hexagonal ScAlSi in P-6m2, #187 by DFT-PBEsol -> energy of formation -0.49 eV/atom
Al2Cu in P-3m1, +1.5% uniaxial strain along [1-100] by revPBE -> volume 15.0 Å³/atom; vs expt.: unstrained Al2Cu (I4/mcm): volume 14.96 Å³/atom (diffraction)
rhombohedral GaSb in R-3m, #166 by DFT-PBEsol -> lattice constant a 3.234 Å, lattice constant c 15.18 Å, density 6.936 g/cm³, mean distance to the nearest neighbour 3.145 Å, shortest distance from Ga to another atom 3.145 Å; vs expt.: GaSb (cubic, F-43m): density 5.613 g/cm³ (298 K)
cubic FeAl2O4 in Fd-3m, #227 by DFT-PBE -> volume 9.9 Å³/atom; vs expt.: volume 9.69 Å³/atom (diffraction)
tetragonal Cu2CoF4 in P4122, #91 by PBE+U -> lattice constant a 6.781 Å, lattice constant c 8.577 Å
WC-type WN by DFT-PBE (remark: without LO-TO splitting) -> top optical phonon 458 cm-1
α-Ta5Si3 in I4/mcm, -1.6% biaxial strain in the (001) plane by PET-OMat-S (machine-learned potential) -> energy relative to the unstrained cell 11.20 meV/atom, mean in-plane stress, positive in tension -7.212 GPa
orthorhombic InGa2P3 in Cmc21, #36 by DFT-PBE -> mean electron mass 0.08 m_e